Formula & Symmetry & Case & Functional & Remark & Result & lab value \\
\hline
Ta$_2$O$_5$ (tantalum oxide) & Cmmm, orthorhombic & +1.6% biaxial strain in the (001) plane & PET-OMAD-S (machine-learned potential) & - & volume 14.2 Å³/atom & unstrained Ta2O5 (Pmmm): volume = 12.73 Å³/atom (diffraction) \\
Mo$_2$Si$_5$C$_7$ & R3m, rhombohedral & +3% biaxial strain in the (0001) plane & DFT-PBEsol & - & calculated band gap E$_g$ 0.00 eV & - \\
MgSn$_2$O$_5$ (magnesium tin oxide) & Cmcm, orthorhombic & -1% uniaxial strain along [010] & DFT-PBEsol & doubtful & hole effective mass m$_h$* harmonically averaged over directions 1.496 mₑ & - \\
T′-phase Pr$_2$CuO$_4$ & - & +1.6% biaxial strain in the (001) plane & DFT-PBE & - & out-of-plane strain normal to (001) -0.816 % & - \\
BiInSe2Te & - & sheet & DFT-PBE & - & work function 5.79 eV & - \\
ordered Sn$_{1.5}$Ge$_{2.5}$C & Imm2, orthorhombic & +3% biaxial strain in the (001) plane, other dimensions held & MACE-MPA-0 (machine-learned potential) & - & energy relative to the unstrained structure 15.68 meV atom⁻¹; direction-averaged in-plane stress σ$_{ip}$ (positive for tension) 3.631 GPa & - \\
In3O4Cl & P4/mmm & - & MACE-MPA-0 (machine-learned potential) & - & lowest zone-center optical phonon frequency (negative if imaginary) -92.85 cm^-1 & - \\
intermetallic Ba$_3$Sn$_2$ & P4$_3$2$_1$2, tetragonal & -0.5% uniaxial strain along [001] & DFT-PBEsol & - & volume 37.9 Å³/atom & - \\
FeNiSi$_4$ (iron nickel silicide) & R-3m, rhombohedral & - & MACE-MPA-0 (machine-learned potential) & - & Hill shear modulus 42.41 GPa; Young's modulus (Voigt–Reuss–Hill average) 116.1 GPa; C$_{11}$ 222.6 GPa; C$_{12}$ 117.7 GPa; C$_{13}$ 101.3 GPa; C$_{33}$ 241.4 GPa & - \\
intermetallic AlSn & P-6m2, hexagonal & - & PBE+D3(BJ) & - & electronic DOS in a window of about ±0.2 eV centered on the Fermi energy 0.395 states/eV per atom & - \\
ordered W$_{0.5}$Mo$_{0.5}$N & Cc, monoclinic & -2% biaxial strain in the (001) plane & DFT (r2SCAN) & - & electronic DOS in a window of about ±0.4 eV centered on the Fermi energy 0.357 states/eV per atom; energy relative to the unstrained structure 14.03 meV atom⁻¹; direction-averaged in-plane stress σ$_{ip}$ (positive for tension) -11.00 GPa & - \\
Hf5CB4 & R-3m & - & DFT-PBEsol & - & volume 13.4 Å³/atom & - \\